Task: estimate the HSE06 result for VZrF6 (Fm-3m, no. 225).
Answer: calculated minimum direct band gap 3.29 eV

Q: What does r2SCAN+U give for MnTlF6 (P-1, no. 2)?
A: The shear modulus μ is 20 GPa and the modulus of elasticity in tension is 47 GPa.

Q: What does r2SCAN give for β-VTeO4 (P21/c, no. 14) (remark: the magnetic order is undecided)?
A: The magnetic moment per atom is 0.17 μ_B/atom.

Task: estimate the r2SCAN+U result for holmium ferrite (Pnma, no. 62) (remark: 4f moments left out).
Answer: largest site-resolved magnetic moment 3.93 μ_B, spontaneous magnetization 0.00 T and ferromagnetic stabilization energy relative to the lowest competing magnetic order -205 meV per magnetic atom
When it is measured, the ordered moment is 7.5 μB (for Ho, 1.25 K, neutron powder diffraction) and the saturation magnetisation is 0.0091 T (orthoferrite, weak net moment).